{"compound": "HfTi4CN4", "space_group": "Imm2", "method": "optB88-vdW", "DOS near EF (about ±0.2 eV) [states/eV per atom]": 0.368}
{"compound": "ordered Mg0.5Hg0.5F2", "space_group": "Cmmm, no. 65", "method": "PBE", "remark": "without LO-TO splitting", "highest Γ-point phonon frequency [cm^-1]": 455}
{"compound": "CdHg5S6", "space_group": "Pm, no. 6", "method": "PBE", "mean bond length between the S site and its 4 nearest neighbours [Å]": 2.590}
{"compound": "ordered Cs0.5K0.5CaSb", "space_group": "Pmmm, no. 47", "method": "PW91", "DOS near EF (about ±0.2 eV) [states/eV per atom]": 0.285}
{"compound": "β-LiGaO2", "method": "MACE-MPA-0+D3(BJ) (machine-learned potential)", "atomic volume [Å3/atom]": 11, "observed": "volume 10.75 Å³/atom (diffraction)"}
{"compound": "Ru3IrO8", "space_group": "C2/m", "system": "-1.5% biaxial strain in the (001) plane", "method": "r2SCAN", "calculated bandgap energy [eV]": 0.0}
{"compound": "Cs3BiSbBr9", "space_group": "P3m1, no. 156", "method": "PBE", "cell length a [Å]": 8.184, "c [Å]": 10.02, "ρ [g/cm3]": 4.138, "average nearest-neighbor distance [Å]": 3.063, "smallest first-neighbour distance of bismuth [Å]": 2.780, "distance from Bi to its farthest first-shell neighbor [Å]": 2.997}
{"compound": "FeCrO4", "system": "sheet, +3% uniaxial strain in its plane, at right angles to a shortest lattice vector, other dimensions held", "method": "PBEsol", "magnetic moment [μB per atom]": 0.7}
{"compound": "Ba2ZrNbO6", "space_group": "Fm-3m", "method": "SevenNet-l3i5 (machine-learned potential)", "formation enthalpy [eV atom⁻¹]": -3.0}
{"compound": "B3P2As", "space_group": "I-4m2", "system": "+0.5% uniaxial strain along [100]", "method": "r2SCAN", "me* [m_0]": 0.32}
{"compound": "TiBiO3", "space_group": "Pm-3m", "method": "PBEsol", "Poisson's ratio νH in the Hill approximation": 0.389, "longitudinal sound velocity vl (polycrystalline) [km/s]": 5.538, "vt (polycrystal) [km/s]": 2.361, "θD from elastic constants [K]": 346.2}
{"compound": "ordered WS0.25Se1.75", "space_group": "Pm, no. 6", "method": "GFN1-xTB (tight binding)", "remark": "doubtful", "me* [m_0]": 0.58}